DFT results

With GGA-PBEsol, we obtain for monoclinic C4 Hf2 Mo1 Ti1 in C2/m, No. 12 (-1% uniaxial strain along [010]) a DOS near EF (about ±0.2 eV) of 0.343 states/eV per atom, an E(ε) − E(0) of 1.773 meV/atom and a σ_uniaxial (tensile > 0) of -4.832 GPa.

Calculations on ScInGa2O6 in P-3m1 with r²SCAN yield an elastic modulus C13 of 144.5 GPa, an elastic modulus C33 of 294.4 GPa, an elastic modulus C44 of 107.8 GPa, a Poisson's ratio (Voigt–Reuss–Hill average) of 0.310, a longitudinal wave velocity of the polycrystalline aggregate of 7.373 km s⁻¹ and a polycrystalline shear wave velocity of 3.870 km s⁻¹.

Calculations on InLiH2F2 in R3m with optB88-vdW yield a V/N of 11.4 Å³ per atom.

With GGA-PBEsol, we obtain for hexagonal Mo1 N2 Ti1 in P-6m2, No. 187 (+0.8% biaxial strain in the (0001) plane) a DOS near EF (about ±0.2 eV) of 0.361 states/eV per atom, a mean Fermi speed of 2.037 10⁵ m/s, an E(ε) − E(0) of 2.869 meV/atom and a mean in-plane stress (negative in compression) of 6.006 GPa.

Calculations on cubic Fe2 Ni1 in Fd-3m, No. 227 with PW91 yield a DOS near EF (about ±0.2 eV) of 0.827 states/eV per atom, a spin polarisation of the electronic states near the Fermi level of -24.56 %, a largest atomic spin magnetic moment of 2.214 μB and a relative energy vs. the I4/mmm polymorph of 210.5 meV/atom.

Calculations on Nb2O5 in Pbam (+1% uniaxial strain along [010]) with GGA-PBEsol yield a hole effective mass mh* harmonically averaged over directions of 4.387 mₑ, an E(ε) − E(0) of 0.130 meV/atom and a σ_uniaxial (tensile > 0) of 0.271 GPa.

Calculations on tetragonal Ruddlesden-Popper Sr3Hf2O7 (-1.2% uniaxial strain along [110]) with CHGNet 0.3.0 (machine-learned potential) yield a V/N of 14.9 Å³ per atom.

With GGA-PBE, we obtain for tetragonal Al1 Bi2 O6 Tl1 in P4/mmm, No. 123 an enthalpy of formation of -1.07 eV per atom.

With GGA-PBE, we obtain for a sheet of In3GaSe3S (+2.4% biaxial strain in its plane) (remark: doubtful) a hole effective mass mh* harmonically averaged over directions of 2.629 mₑ.

With GGA-PBEsol, we obtain for cubic S2 Zr1 in Fm-3m, No. 225 a lowest zone-center optical phonon frequency (negative if imaginary) of 156.1 cm-1.

With PET-OMAD-S (machine-learned potential), we obtain for orthorhombic ordered ZnS0.5Se0.5 in Pmn21, No. 31 (+1.6% biaxial strain in the (010) plane, other dimensions held) an E(ε) − E(0) of 5.142 meV/atom and a mean in-plane stress (negative in compression) of 2.397 GPa.

Calculations on cubic Mg4 N1 in Pm-3m, No. 221 with SevenNet-l3i5 (machine-learned potential) yield a compression modulus of 67 GPa.

Calculations on A15 Nb3Ga in Pm-3n with vdW-DF-cx yield a DOS near EF (about ±0.2 eV) of 1.544 states/eV per atom.

With GGA-PBEsol, we obtain for orthorhombic Hf1 Mo2 Ti1 W2 in Imm2, No. 44 (+2% biaxial strain in the (001) plane, other dimensions held) a DOS near EF (about ±0.2 eV) of 0.503 states/eV per atom, an E(ε) − E(0) of 18.84 meV/atom and a mean in-plane stress (negative in compression) of 8.968 GPa.

Calculations on hexagonal Al1 C1 In1 O1 in P63mc, No. 186 with MACE-MPA-0 (machine-learned potential) yield a V/N of 13.0 Å³ per atom.

With PBE+U, we obtain for Tl4HgVO5 in Cmcm a V/N of 19.5 Å³ per atom.

With SevenNet-0 (machine-learned potential), we obtain for tetragonal Ca2 La1 P1 Si1 in P4mm, No. 99 a V/N of 32.7 Å³ per atom.

With HSE06, we obtain for CrTaO4 in Cmmm (-3% biaxial strain in the (001) plane) (remark: doubtful: the step to a band edge, which was taken from another method's bands, may not hold here) a computed band-gap energy of 2.34 eV. In experiments on unstrained CrTaO4 (alloy, P42/mnm), the band gap is 2.82 eV (UV-vis diffuse reflectance).

Calculations on monoclinic Pt1 Se4 Ti1 in P2/m, No. 10 (at 8 GPa) with r2SCAN+D3(BJ) yield an a of 5.398 Å, a b of 3.576 Å, a lattice parameter c of 5.927 Å, a density of 8.115 g/cm³ and a nearest-neighbor distance averaged over all atoms of 2.501 Å.

Calculations on cubic Br2 Lu1 in Fm-3m, No. 225 with PET-OMAD-S (machine-learned potential) yield a V/N of 26.1 Å³ per atom.

Calculations on wurtzite GaP in P63mc, No. 186 with TASK yield a computed band-gap energy of 2.33 eV. In experiments on GaP (P63mc), the band gap is 2.19 eV (nanostructure, film, 10 K, photoluminescence excitation).

Calculations on rhombohedral Co1 Pt1 Si4 in R-3m, No. 166 (on the lattice of CoNiSi4) with GGA-PBEsol yield a nearest-neighbor distance averaged over all atoms of 2.240 Å and an avg. NN distance at the Pt site (8 neighbors) of 2.382 Å.

Calculations on trigonal Co7 Fe2 Ni1 in P3m1, No. 156 with GGA-PBEsol yield a net magnetic moment μ of 1.67 μB/atom.

Calculations on rhombohedral Ni3 Ru1 Si4 in R3, No. 146 with r2SCAN+rVV10 yield a DOS near EF (about ±0.2 eV) of 0.304 states/eV per atom.

Calculations on fcc Mg with TPSS (remark: doubtful) yield a mean Fermi speed of 11.03 10⁵ m/s.

Calculations on hexagonal P4 Te1 Ti2 in P-6m2, No. 187 with r²SCAN (remark: doubtful: it includes the strain energy of another functional's geometry) yield an enthalpy of formation of -0.01 eV per atom.

Calculations on tetragonal B1 Li1 S2 in I-42d, No. 122 with RPBE yield a V/N of 15.4 Å³ per atom.

With MACE-MPA-0 (machine-learned potential), we obtain for orthorhombic Co4 Fe2 Mn1 Ni5 in Pmm2, No. 25 (remark: without LO-TO splitting) a highest-frequency Γ mode without LO–TO splitting of 249 cm-1.

With GW (G0W0@PBE), we obtain for orthorhombic Al1 B1 N2 in Pmma, No. 51 a computed band-gap energy of 3.67 eV.

Calculations on hexagonal Au1 Pt1 in P-6m2, No. 187 (-1% uniaxial strain along [0001]) with EAM (force field) yield an E(ε) − E(0) of 0.852 meV/atom and a σ_uniaxial (tensile > 0) of -1.686 GPa.

With MACE-MPA-0 (machine-learned potential), we obtain for NaAg2PS4 in I-42m a V/N of 22.9 Å³ per atom.

Calculations on Sn3SiC4 in P-43m (+1.5% biaxial strain in the (001) plane) with GGA-PBEsol yield a lowest zone-center optical phonon frequency (negative if imaginary) of 136.8 cm-1, a relative permittivity εr (electronic contribution, averaged over directions) of 9.459 and a long-wavelength index of refraction (isotropic average) of 3.075.